Computed values

Compound; Space group; System; Theory; Theoretical electronic band gap [eV]; experiment
wurtzite CdTe; P63mc; (11-20) surface, 9.2 Å film; PBE+D3(BJ); 1.7; CdTe (P63mc): band gap 1.47 eV (film, UV-Vis absorption)
TaSiC2; R3m; (11-20) surface, 6.4 Å film; PBEsol; 0.2; -
AlGa2As3; P3m1; (11-20) surface, 10.0 Å film; HSE06@PBE; 1.4; -
PbCd2SeTe2; Cm, #8; -; PBEsol; 1.0; -
WSSe; P-3m1, #164; ultrathin sheet, 3 layers; HSE06@PBE; 1.4; WSSe (P3m1): optical gap 1.9 eV (film, 1 layer, 0 K, photoluminescence)
InS (indium monosulfide); P6_3/mmc, #194; ultrathin sheet, 2 layers; LDA; 1.2; bulk InS (orthorhombic, Pnnm): band gap 2.07 eV (4.2 K)
W2SSe3; P2_1/m, #11; ultrathin sheet, 2 layers; PBE+D3(BJ); 1.3; -
alpha-germanium selenide; Pnma, #62; ultrathin sheet, 1 layer; GLLB-SC; 1.8; GeSe (Pnma): band gap 1.26 eV (nanostructure, 4 layers, diffuse reflectance)
Cd2Zn2S3Te; Pm, #6; -; AM05; 0.7; -
ZrHfTi2N4; C2/m, #12; -; PBE; 0.0; -
4H-cadmium iodide; P6_3mc, #186; -; LDA; 2.0; band gap 3.47 eV (an indirect gap, at an unstated temperature, from the absorption edge)
ZrTiO4 (zirconium titanate); Pc, #7; (010) facet, 14.9 Å film; PBEsol; 3.0; bulk ZrTiO4 (alloy, Pbcn): band gap 3.65 eV (diffuse reflectance at room temperature)
InTaS2Se2; Pm, #6; -; HSE06; 0.6; -
LiCa4B3N6; Im-3m, #229; -; PBEsol; 2.2; -
Zn4Se2STe; Pm; -; optB88-vdW; 0.6; -
In2AlP3; Imm2, #44; -; HSE06; 2.0; -